Computed values

crystal & symmetry & case & functional & result & measured \\
\hline
molybdenum monophosphide & P$\bar{6}$m2, hexagonal & - & DFT (PBEsol) & lattice constant a 3.208 Å; lattice constant c 3.174 Å; density 7.450 g/cm³; mean distance to the nearest neighbour 2.439 Å & a = 3.223, c = 3.191 Å (diffraction), density 7.34 g/cm³ \\
tetragonal zirconium oxide sulfide & - & - & DFT (PBEsol) & lattice constant a 3.569 Å; lattice constant c 6.329 Å; density 5.737 g/cm³; mean distance to the nearest neighbour 2.357 Å; shortest distance from S to its first shell of neighbours 2.719 Å; longest distance from S to its first shell of neighbours 2.988 Å & ZrOS (cubic, P213): density 4.87 g/cm³ \\
Al4P3As & R3m & - & DFT (PBE) & lattice constant a 3.932 Å; lattice constant c 38.53 Å; density 2.663 g/cm³; mean distance to the nearest neighbour 2.393 Å; shortest distance from Al to its first shell of neighbours 2.383 Å; longest distance from Al to its first shell of neighbours 2.474 Å & - \\
manganomanganic oxide & Fd$\bar{3}$m, cubic & at a pressure of 8 GPa & DFT (PBEsol) & lattice constant a 8.081 Å; density 5.760 g/cm³; mean distance to the nearest neighbour 1.920 Å; mean distance from the Mn site to its first shell of neighbours 1.926 Å & Mn3O4 (hausmannite, I41/amd) at ambient pressure: density 4.84 g/cm³ (given as specific gravity) \\
Al$_{2}$TaTi & Amm2, orthorhombic & +1% (010) biaxial strain & DFT (PBEsol) & lattice constant a 2.829 Å; lattice constant b 5.570 Å; lattice constant c 24.85 Å; density 7.195 g/cm³; mean distance to the nearest neighbour 2.783 Å; shortest distance from Al to its first shell of neighbours 2.774 Å & - \\
Co2FeSi & Fm-3m & - & DFT (PBE) & lattice constant a 5.620 Å; density 7.551 g/cm³; mean distance to the nearest neighbour 2.434 Å & a = 5.66 Å (full-Heusler L2_1) \\
CoGeMn & P6$_{3}$/mmc, hexagonal & -1% (0001) biaxial strain & DFT (PBEsol) & lattice constant a 3.982 Å; lattice constant c 5.048 Å; density 8.934 g/cm³; mean distance to the nearest neighbour 2.374 Å; shortest distance from Co to its first shell of neighbours 2.299 Å; longest distance from Co to its first shell of neighbours 2.623 Å & unstrained CoGeMn (P63/mmc): a = 4.067, c = 5.284 Å (neutron diffraction) \\
AlNi$_{2}$ & P$\bar{3}$m1, trigonal & - & DFT-LDA & lattice constant a 3.938 Å; lattice constant c 4.859 Å; density 7.348 g/cm³; mean distance to the nearest neighbour 2.374 Å; shortest distance from Ni to its first shell of neighbours 2.346 Å; longest distance from Ni to its first shell of neighbours 2.915 Å & - \\
CrP3O9 & Cc & - & PBE+U & lattice constant a 11.47 Å; lattice constant b 6.620 Å; lattice constant c 9.678 Å; β of the conventional cell 90.10 ° & - \\
YTaAg2Cu8 & R3m & +1% biaxial strain in the (0001) plane & r2SCAN meta-GGA & lattice constant a 4.955 Å; lattice constant c 24.01 Å; density 9.697 g/cm³; mean distance to the nearest neighbour 2.560 Å; shortest distance from Y to its first shell of neighbours 2.906 Å; longest distance from Y to its first shell of neighbours 3.072 Å & - \\
WMoN2 & P3m1 & -2.4% biaxial strain in the (0001) plane & DFT (PBE) & lattice constant a 2.789 Å; lattice constant c 11.67 Å; density 13.00 g/cm³; mean distance to the nearest neighbour 2.147 Å; shortest distance from N to its first shell of neighbours 2.121 Å; longest distance from N to its first shell of neighbours 2.237 Å & - \\
GeNa$_{2}$S$_{4}$Sr & I$\bar{4}$2m, tetragonal & - & r2SCAN meta-GGA & lattice constant a 7.151 Å; lattice constant c 7.508 Å; density 2.893 g/cm³; mean distance to the nearest neighbour 2.448 Å & GeNa2S4Sr (trigonal, R3c): density 2.998 g/cm³ (calculated from lattice parameters) \\